Simulation summary

TiTa2NbC4 [I-4m2]
functional: GGA-PBEsol
lowest optical phonon at the zone centre (negative if imaginary): 153.7 cm⁻¹

Cs2AuCuSe2 [C2/m]
functional: GGA-PBEsol
mean electron mass: 0.34 m_e

trigonal Ti$_{3}$FeS$_{6}$ [P$\bar{3}$1c, no. 163], neutral Fe self-interstitial (Fe$_{\mathrm{i}}$), 40-atom simulation cell
functional: GGA-PBEsol
density of states within about 0.4 eV of the Fermi level: 0.697 states/eV per atom
spin polarisation near the Fermi level: 3.47 %
net spin moment of the cell: 8.757 μB
largest spin moment on one atom: 2.124 μB

FeIr4Zn [P4/mmm]
functional: GGA-PBEsol
remark: not the ground state
density of states within about 0.2 eV of the Fermi level: 1.013 states/eV per atom
spin polarisation near the Fermi level: -0.96 %
shear modulus (Hill average): 140.7 GPa
Young's modulus (Hill average): 358.5 GPa
elastic constant C11: 528.5 GPa
elastic constant C12: 139.0 GPa

(010) orthorhombic CaPtSi surface [Pnma, no. 62], 4.3 Å thick
functional: HSE
density of states within about 0.2 eV of the Fermi level: 0.474 states/eV per atom

(11$\bar{2}$0) hexagonal Y$_{2}$Ni$_{2}$Te surface [P$\bar{6}$m2, no. 187], 6.0 Å thick
functional: LDA
theoretical band gap: 0.0 eV

rhombohedral Sn$_{3}$P$_{4}$ [R$\bar{3}$m, no. 166]
functional: GGA-PBEsol
energy of formation: 0.0 eV/atom

cubic NbCo$_{4}$Ni [F$\bar{4}$3m, no. 216], neutral Nb-on-Co antisite (Nb$_{\mathrm{Co}}$), 24-atom simulation cell
functional: r²SCAN
density of states within about 0.4 eV of the Fermi level: 0.965 states/eV per atom
spin polarisation near the Fermi level: -49.34 %
net spin moment of the cell: 21.68 μB
largest spin moment on one atom: 1.826 μB

vysotskite (PdS) [P42/m], Bi substituting for Pd (site 3 of 3), 1 in 16
functional: OFR2
theoretical gap between filled and empty levels: 0.000 eV

(0001) rhombohedral Zr$_{3}$N$_{2}$ surface [R$\bar{3}$c, no. 167], 10.4 Å thick
functional: optB88-vdW
work function: 4.2 eV

TcCl3 [R-3m]
functional: r2SCAN+rVV10
lattice constant a: 10.15 Å
observed: a = 10.104, c = 20.12 Å (140 K, diffraction)

tetragonal Zr$_{7}$TiN$_{8}$ [P4/mmm, no. 123], Nb at the Zr position (Nb$_{\mathrm{Zr}}$) (site 2 of 3), 1-in-14 replacement
functional: HISS
density of states within about 0.4 eV of the Fermi level: 0.263 states/eV per atom

Au7GaSn2Sb2 [I4/mmm], neutral Ga-on-Sn antisite, 24-atom cell, from the pure elements
functional: r²SCAN
defect formation energy: -0.1 eV

Ca10InHg5 [Cmme], far pair
functional: r²SCAN
shortest distance between the two In atoms: 6.422 Å

(0001) rhombohedral Pt$_{2}$AuSn$_{4}$ surface [R$\bar{3}$m, no. 166], 9.2 Å thick
functional: HSE
density of states within about 0.2 eV of the Fermi level: 0.513 states/eV per atom

(010) orthorhombic CuPS surface [Pnma, no. 62], 7.1 Å thick
functional: r²SCAN
electron affinity: 5.3 eV

tetragonal HfNbNi$_{2}$Si$_{4}$ [P4mm, no. 99]
functional: GGA-PBEsol
volume: 14 Å³/atom

Ag3Te2 [P-421m], (001) surface, 5.1 Å film
functional: MS-B86bl
density of states within about 0.2 eV of the Fermi level: 1.028 states/eV per atom

monoclinic Cd$_{3}$HgSe$_{2}$Te$_{2}$ [Pm, no. 6], neutral Se vacancy (V$_{\mathrm{Se}}$) (next to 3 Cd and 1 Hg), vs. pure elements, 32 atoms/cell
functional: PET-MAD-S 1.6 (machine-learned potential)
defect formation energy: 2.2 eV

monoclinic AgRhF$_{4}$ [C2/c, no. 15], neutral Ag vacancy (V$_{\mathrm{Ag}}$), 24-atom simulation cell
functional: LDA
remark: doubtful: the moment doesn't fit the electron count, so bands are partly filled on this k-mesh
net spin moment of the cell: 0.804 μB
largest spin moment on one atom: 0.205 μB

Zr$_{2}$CoGa$_{3}$, slab cut parallel to the (10$\bar{1}$0) plane, slab thickness of about 9 Å, indexed in the ordered cell, Ga atoms nearest the surface replaced with Al
functional: HSE
theoretical band gap: 0.0 eV

monoclinic Zr$_{3}$Ta$_{2}$Ti$_{3}$Si$_{8}$ [Pm, no. 6], neutral Zr vacancy (V$_{\mathrm{Zr}}$) (site 2 of 3), vs. pure elements, 32 atoms/cell
functional: PET-OMat-S (machine-learned potential)
defect formation energy: 3.4 eV

H4CuBO4Cl [P4/n], neutral Cl-on-Cu antisite, 44-atom cell
functional: HSE
remark: doubtful
theoretical gap between filled and empty levels: 1.760 eV
net spin moment of the cell: 4 μB

ZrCo2Al [Fm-3m]
functional: rVV10
density of states within about 0.2 eV of the Fermi level: 0.418 states/eV per atom
mean Fermi velocity: 3.521 10⁵ m/s
spin polarisation near the Fermi level: 80.66 %
largest spin moment on one atom: 0.599 μB